{"formula": "PbHg2ZnS4", "sg": "I-42m", "case": "on the lattice of CdHg2ZnS4", "xc": "DFT-HSE06", "mean distance to the nearest neighbour [Å]": 2.406, "mean distance from the Pb site to its 4 nearest neighbours [Å]": 2.754}
{"formula": "Mn1 O6 Pd3", "sg": "Cmmm, #65", "xc": "DFT-HSE06", "largest spin moment on one atom [μB]": 4.443}
{"formula": "C3 Ga1 N1 Sn3", "sg": "Pm, #6", "xc": "DFT-r2SCAN", "lowest optical phonon at the zone centre (negative if imaginary) [cm⁻¹]": 100.2}
{"formula": "Ge1 Hf1 O7 Si1 Sn1", "sg": "P1, #1", "xc": "MACE-MPA-0 (machine-learned potential)", "formation energy [eV/atom]": -2.5}
{"formula": "Ac1 Na1 Pb2 S4", "sg": "I4/mmm, #139", "xc": "DFT-r2SCAN", "remark": "doubtful", "mean electronic relative permittivity": 8.911, "long-wavelength refractive index (mean over directions)": 2.985}
{"formula": "ordered Mg0.4Zn0.6O", "sg": "Imm2, #44", "xc": "DFT-r2SCAN", "lowest optical phonon at the zone centre (negative if imaginary) [cm⁻¹]": 84.45, "mean lattice thermal conductivity at 300 K [W/(m K)]": 26.33, "mean lattice thermal conductivity at 300 K with a single isotope of each element [W/(m K)]": 28.05}
{"formula": "ScGa2Al3", "sg": "P-4m2", "xc": "DFT-HSE06", "remark": "without LO-TO splitting", "highest zone-center phonon [cm-1]": 324}
{"formula": "Rh1 Ti1 Zn1", "sg": "P-3m1, #164", "xc": "MACE-MPA-0 (machine-learned potential)", "elastic constant C44 [GPa]": 28.97, "Poisson's ratio (Hill average)": 0.385, "longitudinal speed of sound in a polycrystal [km/s]": 5.025, "transverse speed of sound in a polycrystal [km/s]": 2.175, "elastic Debye temperature [K]": 298.6}
{"formula": "ordered Mg0.5Cd0.5S0.5Se0.5", "sg": "P3m1, #156", "case": "pressure: 2 GPa", "xc": "TPSSh", "volume [Å³/atom]": 25}
{"formula": "Au2Cu2SnSb", "sg": "I4mm", "xc": "DFT-PBEsol", "remark": "without LO-TO splitting", "highest zone-center phonon [cm-1]": 184}
{"formula": "ordered Cd0.6Zn0.4Te", "sg": "I-4m2, #119", "xc": "r2SCAN+rVV10", "calculated smallest direct gap [eV]": 1.324, "expt.": "Cd0.6Zn0.4Te (alloy, F-43m): band gap = 1.84 eV (film, 4.5 K, exciton photoluminescence plus binding energy)"}
{"formula": "Sr2ScNbO6", "sg": "R-3", "case": "on the lattice of Sr2ScBiO6", "xc": "DFT-r2SCAN", "mean distance to the nearest neighbour [Å]": 2.146, "mean distance from the Nb site to its 6 nearest neighbours [Å]": 2.012}
{"formula": "ordered MgPbS0.5Se1.5", "sg": "P3m1, #156", "case": "at the lattice parameters of Mg2Hg2SSe3", "xc": "DFT-r2SCAN", "remark": "without LO-TO splitting", "highest zone-center phonon [cm-1]": 411}
{"formula": "ordered Si0.5Sn0.25Ge0.25", "sg": "Cc, #9", "xc": "HSEsol", "calculated band gap [eV]": 0.9}
{"formula": "Mo3 Nb1 Pt1 Ta3", "sg": "Pmmm, #47", "xc": "DFT-HSE06", "volume [Å³/atom]": 17}
{"formula": "Ti2IrAl2", "sg": "P-1", "xc": "DFT-HSE06", "density of states within about 0.4 eV of the Fermi level [states/eV per atom]": 0.547}